compound  symmetry  case  method  remark  result  experiment
ordered MoS1.5Se0.5  -  2D slab, in-plane εxx = εyy = +0.5%  DFT (PBE)  doubtful  E_vac − E_VBM 5.97 eV  -
ordered MnSe0.25Te0.75  P4mm  -  r2SCAN+rVV10  -  magnetization M 0.00 μB per atom  -
yttrium lutetium nickel antimonide YLu3Ni4Sb4  P-43m  -  HSE03  -  theoretical bandgap 0.26 eV  -
CrB-type VB  Cmcm  +1.5% biaxial strain in the (001) plane, other dimensions held  DFT (PBEsol)  -  electronic density of states near the Fermi level (within about 0.2 eV) 0.324 states/eV per atom; mean carrier speed at the Fermi energy 3.754 10⁵ m/s  -
ordered Mg0.25Zn0.75Te  I-42m  [110] axis strained uniaxially by +1.6%  DFT (PBEsol)  -  V/N 29.4 Å^3/atom  -
ordered Hf0.25Ti0.75N  Pm-3m  -  DFT (PBEsol)  -  V/N 9.9 Å^3/atom  -
rock salt GaAs  -  -  PW91  without LO-TO splitting  ω_max(Γ) 104 1/cm  GaAs (F-43m): highest zone-centre phonon 268.2 cm⁻¹ (far-infrared ellipsometry)
Al3As2Sb  I-4m2  -  DFT (r2SCAN)  doubtful: it includes the strain energy of another functional's geometry  enthalpy of formation -0.47 eV/atom  -
ordered Rb0.5Li0.5TaO3  R3  same cell size and shape as KLiTa2O6  mBJ  -  hole effective mass (harmonic mean over directions) 1.880 m_0  -
LaCu2 intermetallic  P6/mmm  -  DFT (r2SCAN)  -  V/N 20.6 Å^3/atom  volume 20.76 Å³/atom (diffraction)
gallium aluminum arsenide Ga3Al4As7  R3m  ordered, space group R3m, 29% unlike pairs  GFN1-xTB (tight binding)  -  Hill shear modulus 28.78 GPa; VRH Young's modulus 74.86 GPa; C11 106.7 GPa; C12 43.70 GPa; C13 37.52 GPa; C33 112.1 GPa  -
ordered Sn0.5Ge0.5Bi2Te4  -  2D slab, uniaxial strain of +3% in the sheet plane, transverse to the shortest primitive vector  HSE06@PBE  -  theoretical smallest direct gap 1.172 eV  -
WMo2 intermetallic  Fmmm  (001) plane strained biaxially by -1.5%  EAM (force field)  -  V/N 15.5 Å^3/atom  -
ordered InAl0.5Ga0.5Se3  P1  same cell size and shape as In2AlGaS6  PBE0@PBE  -  theoretical bandgap 2.21 eV  -
AlB3N4  P-6m2  under 2 GPa pressure  r2SCAN+D3(BJ)  -  V/N 10.1 Å^3/atom  -
Ge2SSe  Pmn21  +2.4% biaxial strain in the (010) plane  rev-vdW-DF2  -  electron band mass 0.28 m_0  -